Calculated properties

crystal  space group  system  experimental value  theory  remark  calculated Eg [eV]
NiAg5In4  C2/m, monoclinic  ε_biax = -1.2% in the (001) plane  -  PBEsol  -  0.0
TaTi2SiC4  P3m1  -  -  HSE06  -  0.0
SrRu2O6  P6_3/mcm, hexagonal  -  SrRu2O6 (P-31m): band gap = 0.4 eV (single crystal, 10 K, Ru L3 RIXS)  PBEsol  -  0.0
RuCu5Al4  P3m1, trigonal  -  -  HSE06  -  0.0
BeTl2PbTe4  Fmm2, orthorhombic  fixed BeTl2GeTe4 cell  -  HSE06  -  0.0
TaNb2TiCo8  P3m1, trigonal  -  -  AM05  -  0.0
AuCu2Li  I-4m2, tetragonal  +2.4% biaxial (110) strain at constant perpendicular cell length  -  PBEsol  -  0.0
PuIn2  Fd-3m  -  -  r2SCAN  -  0.0
L12 Pt3Sn  -  applied [110]–[001] shear of +1.8%  -  HSE06  -  0.0
Zr2S  P6_3/mmc, hexagonal  external pressure of 7.5 GPa  -  HSE06  -  0.0
CoNiSn  F-43m, cubic  -  -  WC  not the ground state  0.0
ScPtCo2  P4/mmm, tetragonal  AFM ↑↓↑↓  -  HSE06  -  0.0
VCuTe2  P21/m  -  -  HSE06  -  0.0
C4H15B11Br6Ge  P-1, triclinic  -  -  DD-RSH-CAM  -  6.7
MgZn2O3  P3m1, trigonal  -  MgZn2O3 (alloy, P63mc): band gap = 3.99 eV (film, optical transmission)  LDA  -  1.2
Ta5AlC2  P-6m2, hexagonal  fixed Hf5AlC2 cell  -  r2SCAN  -  0.0
Fe2Pd5Ni2Si  P4/mmm, tetragonal  -  -  OFR2  -  0.0
InGa2Sb3N6  Amm2, orthorhombic  -  -  HSE06  -  0.0
Ba4Ir4Ga2SiGe  I4mm, tetragonal  -  -  HISS+SOC  -  0.0
Sn3Ge2SiN8  R3m, rhombohedral  uniaxially strained by +0.5% along [1-100]  -  PBEsol  -  0.6
strontium yttrium tantalate (Sr2YTaO6)  P2_1/c, monoclinic  external pressure of 8 GPa  Sr2YTaO6 (P21/c) at ambient pressure: band gap = 4.7 eV (powder, diffuse reflectance)  HSE06  -  5.6
Hf5Fe4Cu  P4/mmm  -  -  LDA (VWN)  -  0.0
Al6Sn5  R-3c, rhombohedral  -  -  r2SCAN  -  0.3
MgGaAlSe2TeS  P1, triclinic  -  -  HSE06  -  2.8
Ga4N2PAs  Cm, monoclinic  applied [010]–[100] shear of +2.25%  -  PBEsol  -  0.0
K2TaAlO6  P4/mmm, tetragonal  33% unlike-species pairs, P4/mmm ordering  -  HSE06  -  0.0
MgLa3N  Pmmm, orthorhombic  ε_biax = -2% in the (010) plane  -  HSE12s  -  0.0
Mg2TaN3  Cmce, orthorhombic  -  -  WC  -  1.5
niobium diarsenide (NbAs2)  C2/m, monoclinic  ε_biax = -1% in the (100) plane  unstrained NbAs2 (C2/m): band gap = 0 eV (a metal, no gap)  HSE06  -  0.0
ZrVSi2O7  C2, monoclinic  nonmagnetic calculation  -  r2SCAN  -  0.0
NaBaTiBiO6  F-43m, cubic  ε_biax = +0.5% in the (001) plane  -  HSE06  doubtful: two programs disagree under PBEsol  2.3
CdZnSe2  Pmc2_1, orthorhombic  -  CdZnSe2 (alloy, F-43m): band gap = 2.1 eV (experimental value quoted from Adachi's 2009 compilation)  r2SCAN  -  1.3